Formula & Space group & Case & Method & Remark & Result & experimental value \\
\hline
ordered K0.5Na0.5AuO2 & P2/m, #10 & - & r²SCAN+rVV10 & - & formation energy from the elements -0.91 eV per atom & - \\
BeMn2O4 & Pnma, #62 & - & r²SCAN+U & - & mass density 4.33 g/cm^3; energy above the convex hull of competing phases 72 meV/atom & - \\
tantalum dioxychloride (TaO2Cl) & P4/mmm, #123 & - & HSE06 & - & calculated VBM–CBM gap 3.94 eV & - \\
La3Os & Pnma, #62 & - & r2SCAN & - & net magnetization 0.00 μB/atom & - \\
MgZn2Be3Se6 & C222, #21 & - & r²SCANh & - & calculated VBM–CBM gap 3.72 eV & - \\
E-phase TiNiSi & - & - & PBE & - & net magnetization 0.00 μB/atom & - \\
orthorhombic lanthanum borate & - & - & PBE & - & volume per atom 12.7 Å3/atom & volume = 12.39 Å³/atom (296 K, diffraction) \\
half-Heusler HoPtSb & - & - & r2SCAN & 4f levels left out & calculated VBM–CBM gap 0.37 eV & - \\
(S4)(PF6)2 & C2/m & compare: mixture & RPBE & - & RPBE equilibrium volume 21.34 Å3/atom; ΔE_f (RPBE) -1.839 eV per atom & - \\
Li2In3 & I4/mmm, #139 & - & r2SCAN & - & mass density 5.59 g/cm^3; cohesive energy 2.33 eV per atom; DOS at the Fermi level 0.335 per eV per atom & - \\
Co3NiBeB3 & Pm, #6 & - & PBEsol & - & volume per atom 7.8 Å3/atom & - \\
Li2Gd2GaGe & P-6m2, #187 & - & r2SCAN & - & volume per atom 21.1 Å3/atom & - \\